Calculated properties

With DFT (LDA), we obtain for MgS<sub>4</sub>Zn<sub>3</sub> (Pm-3m) an atomic volume of 15.8 Å3/atom. With CHGNet 0.3.0 (machine-learned potential), we obtain for Co4B3 (C2/c) (at 5 GPa) an atomic volume of 8.2 Å3/atom. Calculations on a 2D form of PbSe<sub>2</sub>Sn with DFT-PBE yield a formation energy per atom of -0.43 eV atom⁻¹. With r2SCAN+D4, we obtain for Cd<sub>2</sub>S<sub>3</sub>Zn (Imm2) (remark: without LO-TO splitting) a maximum zone-center phonon frequency (no LO-TO splitting) of 319 cm⁻¹. Calculations on CSi (P6<sub>3</sub>/mmc) with PET-OMat-S+D3(BJ) (machine-learned potential) yield an atomic volume of 15.0 Å3/atom. When CSi (R3m) is measured, the volume is 10.35 Å³/atom (diffraction). With HSE06@PBE, we obtain for AlN (P-6m2) a calculated band-gap energy of 1.27 eV. As measured, AlN (hexagonal) has a band gap of 6.2 eV (300 K, direct). With DFT-r2SCAN, we obtain for B<sub>2</sub>Hf (P6/mmm) (in the TaB<sub>2</sub> lattice) (remark: without LO-TO splitting) a maximum zone-center phonon frequency (no LO-TO splitting) of 862 cm⁻¹. Calculations on GeO<sub>2</sub> (P4<sub>2</sub>/nmc) with PBE+D3(BJ) yield a density of 4.900 g/cm³, a mean NN distance of 1.800 Å, a lattice parameter a of 3.058 Å and a mean bond length between the O site and its 2 nearest neighbours of 1.800 Å. Experimentally, GeO2 (α, tetragonal, P42/mnm) has a density of 6.239 g/cm³ (293 K). Calculations on Ca3TiCAs2 (P-6m2) with DFT-PBE yield a DOS within ~0.4 eV of E<sub>F</sub> of 0.605 states/eV per atom and a highest spin magnetic moment among all atomic sites of 0.565 μ_B. Calculations on N<sub>8</sub>PbSi<sub>5</sub> (R-3m) (in the GeSi<sub>5</sub>N<sub>8</sub> lattice) with DFT-PBE yield a calculated band-gap energy of 1.29 eV. With PET-MAD-S 1.6 (machine-learned potential), we obtain for As<sub>6</sub>Ga<sub>7</sub>P (R3) an incompressibility of 65 GPa. Calculations on GeIrNiSi (Pm) with DFT-PBE yield a DOS within ~0.2 eV of E<sub>F</sub> of 0.297 states/eV per atom. With DFT-PBE, we obtain for HfSi<sub>4</sub>TaTi<sub>2</sub> (Pmm2) (at 6 GPa) a lattice parameter a of 3.626 Å, a lattice constant b of 7.504 Å, a unit cell dimension c of 4.444 Å, a density of 7.792 g/cm³, a mean NN distance of 2.583 Å and a shortest Ti nearest-neighbour distance of 2.548 Å. With DFT-PBE, we obtain for InLi<sub>2</sub>Pb (P4/mmm) a single-crystal elastic constant C44 of 21.65 GPa, a polycrystalline Poisson's ratio ν (Hill average) of 0.289, a polycrystalline longitudinal sound velocity of 2.807 km/s, a polycrystalline transverse sound velocity of 1.529 km/s and a Debye temperature (elastic) of 181.7 K. Calculations on HfN<sub>3</sub>Zr<sub>2</sub> (P2/m) with WC yield a DOS within ~0.4 eV of E<sub>F</sub> of 0.306 states/eV per atom. Calculations on CdSeTeZn (Pm) (+1% equibiaxial strain in (001)) with DFT-PBE yield an electron effective mass m* of 0.06 m_0. With HSE06@PBE, we obtain for Cd<sub>3</sub>GeIn<sub>2</sub>O<sub>8</sub> (Cm) a calculated minimum direct band gap of 1.946 eV. With DFT-PBEsol, we obtain for HfZrO4 (P-4m2) (-3% uniaxial strain along [001]) an atomic volume of 10.7 Å3/atom. With DFT-PBEsol, we obtain for CdKSb (P4/nmm) (-2% equibiaxial strain in (001)) an atomic volume of 30.4 Å3/atom. Calculations on BInN<sub>2</sub> (P3m1) with DFT-PBEsol (remark: without LO-TO splitting) yield a maximum zone-center phonon frequency (no LO-TO splitting) of 1135 cm⁻¹. With MS2, we obtain for AgLiO<sub>6</sub>Ta<sub>2</sub> (R3) an electron effective mass m* of 1.20 m_0. Calculations on Ba<sub>2</sub>O<sub>6</sub>RuTa (P4/mmm) with DFT-r2SCAN yield a lattice parameter a of 4.070 Å, a unit cell dimension c of 8.112 Å, a density of 8.066 g/cm³ and a mean NN distance of 2.156 Å. Calculations on HfN<sub>5</sub>Nb<sub>2</sub>Zr<sub>2</sub> (R3m) with DFT-PBEsol yield a DOS within ~0.2 eV of E<sub>F</sub> of 0.363 states/eV per atom. Calculations on wurtzite HgTe ((11-20)-plane biaxial strain: +2.4%, cell clamped out of plane) with DFT-PBE yield an energy relative to the unstrained structure of 9.525 meV atom⁻¹ and an average in-plane stress (tensile positive) of 1.642 GPa.